Computed values

Q: What does PBEsol+D3(BJ) give for the orthorhombic ordered Ge0.5Si0.5O2 (010) surface in Cmmm (12.4 Å thick film) (remark: doubtful: it includes the strain energy of another functional's geometry)?
A: The surface energy is 1.53 J/m2.

Q: What does HSE06@PBE give for monoclinic Ge3SSeTe in Cm?
A: The calculated band gap is 0.59 eV.

Q: What does BLYP give for the (001) surface of W2Mo in I4/mmm (9.4 Å film)?
A: The density of states within about 0.2 eV of the Fermi level is 0.957 states/eV per atom.

Q: What does DFT-PBEsol give for the (100) surface of InGaAlN3 in P21 (9.8 Å film)?
A: The mean distance to the nearest neighbour is 1.922 Å, the distance between the film's outermost nuclei is 8.128 Å and the shortest distance between two atoms is 1.840 Å.

Q: What does DFT (LDA) give for the (10-10) surface of 1T-NiTe2 in P-3m1 (6.6 Å film)?
A: The density of states within about 0.2 eV of the Fermi level is 0.418 states/eV per atom.

Task: estimate the DFT-PBE result for rhombohedral Y2In2Al3GaO12 in R3.
Answer: electron effective mass 0.35 m_e

Task: estimate the DFT-PBE result for Ti3WCu4 in I4mm.
Answer: volume 14.3 Å³/atom

Q: What does PBE0@PBE give for Bi3SbTe6 in Cm?
A: The calculated smallest direct gap is 1.200 eV.

Task: estimate the DFT-r2SCAN result for the (100) surface of Ge3Si in C2/m (13.0 Å film, hydrogen-capped).
Answer: electron affinity 3.59 eV

Q: What does HSE06@PBE give for the zinc-blende indium phosphide (110) surface in F-43m (6.2 Å thick film)?
A: The electron affinity is 4.44 eV.
Experimentally, it has an electron affinity of 4.4 eV ((110) face, derived from the photoelectric threshold).

Task: estimate the MACE-MPA-0+D3(BJ) (machine-learned potential) result for tetragonal actinium oxychloride (AcOCl) in P4/nmm.
Answer: volume 20.5 Å³/atom
As measured, it has a volume of 21.31 Å³/atom (diffraction).

Task: estimate the DFT-r2SCAN result for hexagonal HCdOCl in P63mc.
Answer: lattice constant a 3.687 Å, lattice constant c 10.27 Å, density 4.527 g/cm³, mean distance to the nearest neighbour 1.730 Å and shortest distance between two atoms 0.968 Å
When it is measured, a = 3.665 Å (Cd(OH)Cl type (C27)).